Simulation summary

Compound, Symmetry, Case, measured, Method, Remark, Result
MgCoNi2N, No. 10, "carbon dopant on a nitrogen site, 1 in every 6 substituted", -, PET-OMat-S (machine-learned potential), -, substitutional energy 0.3 eV
NbCoSi, No. 189, -, -, rSCAN, -, density of states within about 0.4 eV of the Fermi energy 0.799 states/eV per atom
TiNbGaC, No. 186, "aluminum dopant on a gallium site, 25% Al substitution", -, HSE06 hybrid DFT, -, density of states within about 0.4 eV of the Fermi energy 0.248 states/eV per atom
Ga5Al3As8, No. 1, "neutral arsenic on the gallium site (site 1 of 5), 32-site supercell", -, B3LYP, doubtful, calculated width of the largest electronic gap close to E_F 0.711 eV
WAl(1 1 1) slab, No. 227, film 10.8 angstroms in thickness, -, EAM (force field), -, surface formation energy 1.5 J/m^2
SrNiF4, Cmc21, "(010) surface, 7.2 Å film", -, HSE06 hybrid DFT, not the ground state, magnetization M 0.3 Bohr magnetons per atom
ScPt2Zn, No. 119, -, -, HSE06 hybrid DFT, -, density of states within about 0.2 eV of the Fermi energy 0.262 states/eV per atom; average Fermi velocity 7.444 10⁵ m/s
TaCuZn2, No. 99, "lithium dopant on a zinc site (next to 4 Ta and 8 Zn), 1 in every 16 substituted", -, DFT (PBEsol), -, substitutional energy 0.4 eV
Ta5Mo4Fe, P4/mmm, "neutral Mo vacancy (14-fold site), 40-atom cell, from the pure elements", -, r2SCAN meta-GGA, -, formation energy E_f 3.3 eV
Mn2B, I4/mcm, -, volume = 9.29 Å³/atom (diffraction), DFT (PBEsol), -, atomic volume 9 Å3/atom
Pb2Sn3HgTe6, No. 2, "neutral tellurium vacancy defect (next to 2 Hg, 1 Pb and 3 Sn), relative to the pure elements, supercell of 36 atoms", -, r2SCAN meta-GGA, -, formation energy E_f 0.5 eV
Hf2AsP(11-20) slab, No. 194, film 3.7 angstroms in thickness, -, DFT-LDA, -, density of states within about 0.2 eV of the Fermi energy 0.491 states/eV per atom
CaTaAs2, No. 166, "barium dopant on a calcium site, 1 in every 7 substituted", -, DFT (PBEsol), -, substitutional energy 0.7 eV
BaCu2Si, No. 59, -, -, OFR2, -, calculated E_gap 0.0 eV
Ta2S3(1 1 0) slab, No. 11, film 11.4 angstroms in thickness, -, HSE03, doubtful: this k-mesh is coarse for a metal, IP 3.4 eV
Hf2PtAu(1 0 0) slab, No. 11, film 10.2 angstroms in thickness, -, DFT-LDA, -, calculated E_gap 0.0 eV
Na2BaMgP2O8, No. 147, "nitrogen dopant on an oxygen site (5-fold site), 1 in every 24 substituted", -, DFT-LDA, -, net magnetic moment of the simulation cell (spin only) 1 μ_B; largest single-site spin moment (m_max) 0.494 μ_B
Nb8AsP7, No. 38, "bismuth dopant on a phosphorus site (site 3 of 5), 1 in every 14 substituted", -, DFT (PBEsol), -, substitutional energy 3.8 eV
Hf2Au8Zn(0 0 1) slab, No. 71, film 19.0 angstroms in thickness, -, DFT (PBEsol), -, surface formation energy 1.6 J/m^2
Co3Cu, P-6m2, "Al substituting for Co (site 2 of 4), 16.7% Al", -, MS-B86bl, -, density of states within about 0.4 eV of the Fermi energy 0.672 states/eV per atom; largest single-site spin moment (m_max) 1.866 μ_B
PbSnSe2(0 0 1) slab, No. 129, film 12.1 angstroms in thickness, -, DFT-LDA, doubtful: it includes the strain energy of another functional's geometry, surface formation energy 0.3 J/m^2
W3MoS2Se6, No. 8, "tantalum dopant on a tungsten site (next to 6 Se), 1 in every 6 substituted", -, r2SCAN+D3(BJ), -, substitutional energy -0.7 eV
Hf9BiSi5, No. 38, middle pair, -, HISS, doubtful: it includes the strain energy of another functional's geometry, E(pair) − E(isolated defects) -0.243 eV
Sc2RuNi, P4/mmm, "(110) surface, 11.2 Å film", -, r2SCAN meta-GGA, -, density of states within about 0.2 eV of the Fermi energy 0.653 states/eV per atom
PdGaF6, P-1, "neutral F vacancy (site 2 of 3), 32-atom cell", -, HISS, -, density of states within about 0.4 eV of the Fermi energy 0.291 states/eV per atom
Mn2Fe4Ni(11-20) slab, No. 166, film 3.6 angstroms in thickness, -, DFT (PBEsol), doubtful, surface formation energy 3.0 J/m^2
CaGe2O5, No. 2, "magnesium dopant on a calcium site, 1 in every 4 substituted", -, DD-RSH-CAM+SOC, -, calculated width of the largest electronic gap close to E_F 6.463 eV; calculated ε(lowest unoccupied) − ε(highest occupied) 6.463 eV
YAuSi, No. 62, "neutral silicon on the gold site, 24-site supercell", -, r2SCAN meta-GGA, -, density of states within about 0.4 eV of the Fermi energy 0.373 states/eV per atom
TaSi7C8, Cm, "neutral Si vacancy (site 6 of 7), 32-atom cell, from the pure elements", -, r2SCAN meta-GGA, -, formation energy E_f 5.4 eV
CsLiCdTe2(1 0 0) slab, No. 119, film 11.5 angstroms in thickness, -, HSE06 hybrid DFT, -, IP 4.9 eV
3R-indium(II) selenide, -, "iridium dopant on an indium site (site 2 of 2), 1 in every 14 substituted", -, HSE06 hybrid DFT, doubtful: it includes the strain energy of another functional's geometry, substitutional energy 2.8 eV
Cd4S3Se, No. 156, -, -, AM05, -, calculated width of the largest electronic gap close to E_F 0.781 eV; calculated ε(lowest unoccupied) − ε(highest occupied) 0.781 eV